Calculated properties

Task: estimate the r2SCAN result for tetragonal Mo5Nb4W [P4/mmm].
Answer: volume per atom 16.5 A^3/atom

Task: estimate the r2SCAN result for monoclinic Au2Ga4Y3 [C2/m].
Answer: free-carrier plasma frequency 3.13 eV, root-mean-square Fermi velocity 4.96 ×10⁵ m/s, ρ·λ 26.7 ×10⁻¹⁶ Ω m², plasma frequency along the direction where it is lowest 2.61 eV, maximum Drude plasma frequency 3.89 eV and product of resistivity and electron mean free path along the most favourable axis 17.1 ×10⁻¹⁶ Ω m²

Task: estimate the r2SCAN result for orthorhombic AmCdO7SbTi [Imma].
Answer: volume per atom 12.4 A^3/atom

Task: estimate the HSE06 result for CuSO4·3H2O [Cc].
Answer: calculated direct band gap 4.41 eV

Q: What does GW (G0W0@r2SCAN) give for GaAl3N4 [Pmn21]?
A: The calculated direct band gap is 5.59 eV, the QP weight at the VBM is 0.80, the QP renormalization factor Z_CBM is 0.83, the calculated band gap with SOC is 5.59 eV and the calculated direct gap E_g,dir with spin-orbit coupling included is 5.59 eV.
In experiments on Al0.75Ga0.25N (alloy, wurtzite, P63mc), the band gap is 5.25 eV (film, 300 K, deep-UV photoluminescence).

Task: estimate the r2SCAN result for tetragonal Ag2AuCu [P4/nmm].
Answer: formation energy -0.03 eV per atom

Q: What does r2SCAN+U give for hexagonal CuNiO2 [P6_3/mmc]?
A: The μ_0M is 0.28 T and the spin polarization at the Fermi level is 100 %.

Q: What does r2SCAN give for hexagonal GaPt2Y [P6_3/mmc] (remark: metallic, and in good metals electrons carry most of the heat)?
A: The bulk-to-shear modulus ratio is 3.00, the speed of longitudinal sound waves is 4.08 km s⁻¹, the transverse acoustic velocity is 1.96 km s⁻¹, the Debye-averaged speed of sound is 2.21 km s⁻¹, the θ_Debye is 248 K and the minimum lattice thermal conductivity κ_min is 0.63 W/(m·K).

Task: estimate the r2SCAN+rVV10 result for BaYAuTe2S [Cmcm].
Answer: V_zz at the Ba nucleus -1.10 ×10²¹ V/m², asymmetry parameter of the electric field gradient at Ba 0.60, Ba quadrupolar coupling constant C_Q (absolute value) 6.27 MHz, highest-frequency Ba NQR line 3.32 MHz, V_zz at the Y nucleus -1.59 ×10²¹ V/m² and asymmetry parameter of the electric field gradient at Y 0.77

Task: estimate the r2SCAN+U result for monoclinic FeMg3O4 [C2/m].
Answer: Bader partial charge averaged over Mg sites 1.75 e, Bader partial charge averaged over Fe sites 1.39 e and Bader partial charge averaged over O sites -1.66 e

Task: estimate the r2SCAN result for orthorhombic HfIn2Zr [Cmmm].
Answer: V_zz at the Hf nucleus 15.5 ×10²¹ V/m², asymmetry parameter of the electric field gradient at Hf 0.12, Hf quadrupolar coupling constant C_Q (absolute value) 1260 MHz, highest-frequency Hf NQR line 270 MHz, V_zz at the Zr nucleus 5.24 ×10²¹ V/m² and asymmetry parameter of the electric field gradient at Zr 0.19

Task: estimate the r2SCAN result for cubic Cu3Sb4Sm3 [I-43d].
Answer: second-order elastic constant C11 154 GPa, second-order elastic constant C12 44.2 GPa and second-order elastic constant C44 54.2 GPa